Calculated properties

Crystal, Space group, Method, Volume [Å³ per atom], observed
Sr₅La₁₉Bi₃S₂₉, "P1, No. 1", DFT (r2SCAN), 25.4, -
LuRh₂In, "Fm3̄m, No. 225", DFT (r2SCAN), 17.3, -
Li2RhH3, Cmmm, DFT (r2SCAN), 7.3, -
KNbS₂, "P6₃/mmc, No. 194", DFT (r2SCAN), 20.1, volume 19.65 Å³/atom (diffraction)
K₂Cu₄O₃, "I4/mmm, No. 139", r2SCAN+U, 16.9, -
silicon carbide, "P6₃/mmc, No. 194", r2SCANh, 10.9, "SiC (24-layer polytype, R3m): volume 10.37 Å³/atom (diffraction)"
HfBeAs, "P6̄m2, No. 187", r2SCAN+rVV10, 14.6, -
Lu2ScGaO6, P21/c, DFT (r2SCAN), 11.3, -
B₂O₃NH₃, "R3, No. 146", DFT (r2SCAN), 8.3, -
Hf3Al7Si2, I-4m2, DFT (r2SCAN), 16.3, -
CsRb₂Hf₃Ge₃TaO₁₆, "Cm, No. 8", PBE0, 21.2, -
chromium diboride, "P6₃/mmc, No. 194", DFT (r2SCAN), 7.8, CrB2 (P6/mmm): volume 7.82 Å³/atom (diffraction)